Calculated properties

## Au6Si2O7 (space group C2/m)
r2SCAN results
mean atomic volume: 15.0 Å^3/atom

## In5GaAl2N4As4 (space group Pm)
PET-MAD-S 1.6 (machine-learned potential) results
formation enthalpy: -0.26 eV atom⁻¹

## Pd2AlSn (space group P21/c), -1.6% uniaxial strain along [001]
r2SCAN results
lattice parameter a: 7.080 angstrom
unit-cell parameter b: 6.653 angstrom
unit-cell edge length c: 5.876 angstrom
crystal density: 8.604 g/cm^3
mean nearest-neighbour distance: 2.555 angstrom
d_min(Al–first shell): 2.508 angstrom

## α-TiCr2, P = 16 GPa
WC results
near-Fermi-level density of states (DOS, window half-width ≈ 0.2 eV): 0.520 states/eV per atom

## CsCl-type CdO, P = 6 GPa
r2SCAN results
mean atomic volume: 11.8 Å^3/atom
experimental value: CdO (Fm-3m) at ambient pressure: volume 12.94 Å³/atom (diffraction)

## K4ThSe4 (space group C2/m)
PBEsol results
remark: without LO-TO splitting
top zone-centre optical mode: 169 1/cm

## Sb3Ga3N5As (space group P3m1), +1% (0001) biaxial strain
optB88-vdW results
near-Fermi-level density of states (DOS, window half-width ≈ 0.4 eV): 0.236 states/eV per atom

## CrCu4 (space group I4/m)
PBEsol+SOC results
net spin moment: 0.66 μB per atom

## ZrSiS4 (space group I41/amd)
r2SCAN results
formation enthalpy: -1.19 eV atom⁻¹

## CsRbLa2O4 (space group P-6m2), uniaxial [1-100] strain of -1%
LDA results
mean atomic volume: 19.2 Å^3/atom

## ζ-FeZn13, +2.4% (001) biaxial strain, out-of-plane dimension fixed
LDA results
near-Fermi-level density of states (DOS, window half-width ≈ 0.4 eV): 0.299 states/eV per atom

## TiTaFeIr (space group F-43m)
r2SCAN+rVV10 results
formation enthalpy: -0.49 eV atom⁻¹

## CaCuOSe (space group P4/nmm)
r2SCAN results
crystal density: 4.130 g/cm^3
mean nearest-neighbour distance: 2.323 angstrom
lattice parameter a: 3.792 angstrom
unit-cell edge length c: 11.11 angstrom
average distance from the Se site to its 5 nearest neighbors: 2.656 angstrom

## RbMg4Sb3 (space group P4/mmm), -0.5% uniaxial strain along [001]
r2SCAN results
harmonic average of the effective mass of holes over crystal directions: 0.560 m₀
strain energy: 0.080 meV/atom
applied uniaxial stress (σ > 0 for tension): -0.165 GPa

## Mo2Se3Te (space group Cm)
HSE06+D3(BJ) results
remark: doubtful: it includes the strain energy of another functional's geometry
formation enthalpy: -0.50 eV atom⁻¹

## C2H5F6N2As (space group P21/c)
PBE0 results
calculated smallest direct gap: 8.393 eV